Computed values

LiCuFeF6 [P42nm]
functional: GGA-PBE
density ρ: 3.87 g/cm³
formation energy with respect to competing phases: 27 meV/atom
cohesive energy per atom: 4.00 eV atom⁻¹
Fermi-level density of states: 0.38 per eV per atom

RbAg3HgS2 [P-3m1]
functional: r²SCAN
density ρ: 5.32 g/cm³
formation energy with respect to competing phases: 59 meV/atom
cohesive energy per atom: 2.64 eV atom⁻¹

Bi1 Lu1 Se3 [#160]
functional: r2SCAN+rVV10
volume per atom: 27.7 Å3/atom

Cd3 Cs2 Nb2 S9 [#1]
functional: r²SCAN
calculated min. direct gap: 2.40 eV

Mg1 O4 S1 [#148]
functional: r2SCAN+rVV10
B_0: 53 GPa
experiment: Mg1 O4 S1 (Cmcm): bulk modulus 64.11 GPa (neutron powder diffraction to 6.4 GPa at room temperature)

In1 K1 Mg1 Sb2 [#67]
functional: r2SCAN+rVV10
formation energy: -0.48 eV atom⁻¹

Br6 Se8 Tl2 Zr5 [#147]
functional: r2SCAN+rVV10
formation energy: -1.47 eV atom⁻¹

antiperovskite La3InC
functional: r2SCAN+rVV10
net spin moment: 0.00 μB/atom